Computed values

a fit to the RPA's screening (on r2SCAN's bands) gives C4O2S4 (P21/c) an inverse range of the dielectric screening of 1.30 Å⁻¹.
r2SCAN+U predicts that calcium manganese tin oxide (CaMnSnO<sub>4</sub>) (No. 74) has a shear modulus of elasticity of 35 GPa and a tensile modulus of 97 GPa.
DFT-r2SCAN gives Cu<sub>2</sub>MgSiSeS<sub>3</sub> (No. 8) a formation enthalpy of -0.79 eV atom⁻¹.
DFT-r2SCAN gives barium magnesium fluoride (Ba<sub>2</sub>Mg<sub>3</sub>F<sub>10</sub>) (No. 12) a formation enthalpy of -3.99 eV atom⁻¹.
r2SCAN, against HSE06's band edges gives a substitutional Sn impurity at the Y site in yttrium scandium oxide (YSc<sub>3</sub>O<sub>6</sub>) (No. 206) a defect donor level below the conduction band edge of 1.07 eV, an E<sub>A</sub> − E<sub>V</sub> of 4.34 eV and a depth of the defect's deepest level from the nearer band edge of 1.07 eV.
HSE06, as a correction to r2SCAN+rVV10 predicts that tetragonal BiOI(001) surface has an IP_HSE06 of 6.85 eV and a depth of the HSE06 conduction band minimum below the vacuum level of 4.42 eV.
r2SCAN+U gives lithium manganese oxide (Li<sub>2</sub>Mn<sub>2</sub>O<sub>3</sub>) (No. 166) a calculated E<sub>g</sub>^dir of 2.92 eV.
DFT-r2SCAN predicts that Pb6(BAs4O16)(AsO4) (P-4) has a calculated energy gap of 3.66 eV.
DFT-r2SCAN gives niobium boride (Nb<sub>3</sub>B<sub>2</sub>) (No. 127) a calculated energy gap of 0.00 eV. Measurements on Nb3B2 (P4/mbm) find a band gap of 0 eV (metallic, no gap).
DFT-r2SCAN predicts that L12 Ni<sub>3</sub>Si(111) surface (no spin) has a workfunction of 5.08 eV.
DFT-r2SCAN gives Y3Ge4 (Cmcm) a formation enthalpy of -0.87 eV atom⁻¹.
DFT-r2SCAN gives He at an interstitial site in Gd<sub>6</sub>MnPo<sub>2</sub> (No. 189) a binding energy of an extra helium atom to the host lattice of -1.45 eV, a change in cell volume induced by one extra helium atom of 11.6 Å3 and a change in the cell's net magnetic moment due to a single helium interstitial of 0.21 μB.
DFT-r2SCAN predicts that the neutral N vacancy in magnesium hafnium nitride (MgHf<sub>5</sub>N<sub>5</sub>) (No. 12) has a change in net magnetic moment per vacancy of 0.00 μB.
DFT-r2SCAN predicts that lutetium manganese germanide (LuMn<sub>2</sub>Ge<sub>2</sub>) (No. 139) has a largest local moment of 3.37 μB, a magnetization of 0.00 T, a spin polarization ratio at the Fermi energy (absolute value) of 0.00 % and a lowest energy among non-FM spin configurations, referenced to FM of -35 meV per magnetic atom. When it is measured, the ordered moment is 2.32 μB (polycrystal, for Mn, 2 K, neutron powder diffraction).
r2SCANh gives magnesium aluminum nitride (Mg<sub>3</sub>Al<sub>2</sub>N<sub>4</sub>) (No. 15) a calculated E<sub>g</sub>^dir of 4.21 eV, a density of 3.15 g/cm³ and a decomposition energy (negative if stable) of 96 meV per atom. Experiment gives Mg3Al2N4 (hexagonal) a density of 3.05 g/cm³.
DFT-r2SCAN gives MnCo<sub>8</sub> intermetallic (No. 139) a root mean square Fermi velocity of 5.31 10⁵ m/s, an intraband plasma frequency for a-axis polarisation of 6.14 eV, a b-axis plasma energy ħω_p of 6.14 eV and a plasma frequency along the c axis of 6.49 eV.